Simulation summary

Task: estimate the PBEsol result for Rb2Cu2HfTe4 [C2/m].
Answer: electronic DOS in a window of about ±0.2 eV centered on the Fermi energy 0.117 states/eV per atom

Q: What does TASK give for rubidium lithium copper arsenide (RbLiCuAs) [P2₁/m, #11] ((001) plane strained biaxially by +3%, remaining dimensions unchanged) (remark: doubtful)?
A: The hole effective mass (harmonic mean over directions) is 0.385 m_0.

Task: estimate the HSE06 result for chalcopyrite cadmium germanium arsenide.
Answer: calculated lowest direct band-gap energy E_dir 0.475 eV
In the lab, CdGeAs2 (I-42d) shows a band gap of 0.57 eV.

Task: estimate the r²SCAN result for magnesium aluminum telluride (MgAl₂Te₄) [Ama2, #40] (using the MgGa₂Te₄ cell parameters).
Answer: ΘD (elastic) 202.6 K

Task: estimate the PET-OMat-S (machine-learned potential) result for double perovskite barium manganese tungstate [Fm-3m, #225] (remark: not the ground state).
Answer: volume 14 Å³ per atom

Q: What does r²SCAN give for ClFe₃O₈Pb₄ [P4/mmm, #123] (at p = 6 GPa)?
A: The cell length a is 3.871 Å, the c is 14.98 Å, the ρ_calc is 8.582 g cm⁻³, the average nearest-neighbor distance ⟨dNN⟩ is 2.153 Å, the minimum first-shell coordination distance d_min of Pb is 2.379 Å and the maximum distance from Pb to its first-shell neighbors is 2.748 Å.
Measurements on ClFe3O8Pb4 (hematophanite, P4/mmm) at ambient pressure find a = 3.91, c = 15.287 Å (X-ray diffraction) and a density of 7.7 g/cm³.

Q: What does EV93 give for C₆H₅BrN₂ [P-1, #2] (at p = 4 GPa) (remark: doubtful)?
A: The conduction-band effective mass is 2.08 m_0.

Task: estimate the PBEsol result for intermetallic Co₃Pb₂Al [I4/mmm, #139] (using the Co₃Ga₂Al cell parameters).
Answer: magnetic moment 0.0 μB per atom

Task: estimate the r²SCAN+rVV10 result for C4MnNS5 [C2/c] (at 1 GPa).
Answer: calculated bandgap 1.4 eV

Task: estimate the HSE06 result for intermetallic IrRh₄ [I4/m, #87].
Answer: calculated bandgap 0.0 eV

Q: What does r²SCAN+D3(BJ) give for Al₂Ga₆S₃Se₅ [P3m1, #156] (at p = 2 GPa)?
A: The volume is 22 Å³ per atom.

Task: estimate the MS-B86bl result for NaBaAs [P-62m].
Answer: volume 31 Å³ per atom